Calculated properties

Calculations on CuSc3N2S2 in P-4m2 with GGA-PBEsol yield a mean atomic volume of 16.4 A^3/atom.

Calculations on W3Fe in Cmmm with GGA-PBEsol yield a mean atomic volume of 14.6 A^3/atom.

Measurements on CdSe (P63mc) find a volume of 28.05 Å³/atom (diffraction). Calculations on zinc-blende CdSe with GGA-PBEsol yield a mean atomic volume of 28.1 A^3/atom.

Calculations on Zr3Se2 in I4/mmm with HSE06+D3(BJ) yield a mean atomic volume of 20.0 A^3/atom.